Q: What does LDA give for BGaN4Sc2 (Pm, No. 6)?
A: The directionally averaged hole effective mass (harmonic mean) is 1.101 m0.

Q: What does PBE give for KNaTa2O6 (potassium sodium tantalum oxide) (P4/mmm, No. 123) (+1.2% biaxial strain in the (110) plane)?
A: The E_strained − E_unstrained is 3.983 meV/atom and the mean in-plane stress σ_∥ (positive = tensile) is 4.300 GPa.

Task: estimate the PBEsol result for Ba2InS5Sb (Cmc21, No. 36).
Answer: CBM effective mass 0.28 m0

Task: estimate the PBE result for the Fe-Co-Pt-Ni compound FeCoPtNi (Pmmm, No. 47) (+1.5% biaxial strain in the (001) plane).
Answer: DOS near E_F (about ±0.2 eV) 0.771 states/eV per atom, mean carrier speed at the Fermi energy 3.299 10⁵ m/s, spin polarization near E_F -58.56 %, largest local magnetic moment (spin contribution) 2.993 μ_B, E_strained − E_unstrained 4.806 meV/atom and mean in-plane stress σ_∥ (positive = tensile) 4.377 GPa

Q: What does r2SCAN give for the Pd-Cd-Zn compound PdCd2Zn (Pmm2, No. 25)?
A: The DOS near E_F (about ±0.2 eV) is 0.295 states/eV per atom and the mean carrier speed at the Fermi energy is 10.04 10⁵ m/s.

Task: estimate the HSE06 result for spinel Cr2HgS4.
Answer: magnetic moment per atom 0.86 μ_B/atom
When Cr2HgS4 (Fd-3m) is measured, the saturation moment per atom is 0.764 μB (spinel).

Task: estimate the PW91 result for BaPbSn2O6 (barium lead tin oxide) (P4/mmm, No. 123) (+1.6% uniaxial strain along [110]).
Answer: calculated smallest direct gap 1.409 eV

Q: What does MACE-MPA-0 (machine-learned potential) give for SrSc2TiO6 (strontium scandium titanium oxide) (R32, No. 155) (remark: without LO-TO splitting)?
A: The maximum zone-center phonon frequency (no LO-TO splitting) is 729 1/cm.

Q: What does r2SCAN give for GePb5Si2 (Cm, No. 8)?
A: The DOS near E_F (about ±0.2 eV) is 0.163 states/eV per atom.

Q: What does PBE give for 3C-CSi?
A: The calculated electronic band gap is 1.38 eV.
When it is measured, the band gap is 2.23 eV (3C).

Task: estimate the AM05 result for ZnTe (F-43m) (+1.5% biaxial strain in the (001) plane) (remark: doubtful).
Answer: average high-frequency dielectric constant 9.256
Experimentally, unstrained ZnTe (sphalerite, F-43m) has an electronic permittivity of 7.28.

Q: What does PBE+rVV10L give for Y6ScInN8 (yttrium scandium indium nitride) (P2/m, No. 10) (+1% biaxial strain in the (001) plane)?
A: The calculated electronic band gap is 0.47 eV.

Q: What does PBEsol give for HfNb2N3 (hafnium niobium nitride) (P-3m1, No. 164) (remark: doubtful: it includes the strain energy of another functional's geometry)?
A: The enthalpy of formation is -1.64 eV/atom.

Task: estimate the r2SCAN result for Sr2HfSnO6 (I4/m) (remark: doubtful: it includes the strain energy of another functional's geometry).
Answer: enthalpy of formation -3.14 eV/atom

Q: What does MACE-MPA-0 (machine-learned potential) give for LaScO3 (lanthanum scandium oxide) (C2/m, No. 12)?
A: The B_0 is 111 GPa.

Task: estimate the PBEsol result for Ca2Ti2MnO8 (calcium titanium manganese oxide) (C2/m, No. 12) (+2% biaxial strain in the (001) plane, other dimensions held).
Answer: mean nearest-neighbor separation 1.972 Å, distance from titanium to the closest atom in its first coordination shell 1.911 Å and maximum distance from Ti to its first-shell neighbors 2.110 Å

Q: What does PBEsol give for Mn3Ge (manganese germanide) (Pm-3m, No. 221) (on the lattice of Ni3Ge) (remark: without LO-TO splitting)?
A: The maximum zone-center phonon frequency (no LO-TO splitting) is 340 1/cm.

Task: estimate the PBE result for a sheet of Be2OSe6Sn.
Answer: ionisation energy 5.94 eV

Q: What does PBE give for the Co-Cu-Al compound CoCuAl (F-43m, No. 216) (+1.5% biaxial strain in the (111) plane)?
A: The magnetic moment per atom is 0.24 μ_B/atom.

Task: estimate the PBE result for YAl3O6 (Pm).
Answer: directionally averaged hole effective mass (harmonic mean) 2.768 m0

Q: What does PET-MAD-S 1.6 (machine-learned potential) give for ordered Sn0.5Si0.5O2 (Pc, No. 7) (+1% uniaxial strain along [010])?
A: The E_strained − E_unstrained is 0.115 meV/atom and the uniaxial stress (tension positive) is 0.192 GPa.

Q: What does PBE+D4 give for BaBiClO2 (Cmcm, No. 63) (+2% biaxial strain in the (001) plane)?
A: The calculated smallest direct gap is 3.399 eV.
In the lab, unstrained BaBiClO2 (Cmcm) shows a band gap of 3.71 eV (powder, UV-vis diffuse reflectance).

Task: estimate the r2SCAN result for GeSi3 (Cmcm).
Answer: B_0 91 GPa

Task: estimate the RPBE result for zinc-blende GaBi (F-43m) (-3% biaxial strain in the (110) plane).
Answer: lowest zone-centre optic mode frequency (negative when imaginary) 172.8 1/cm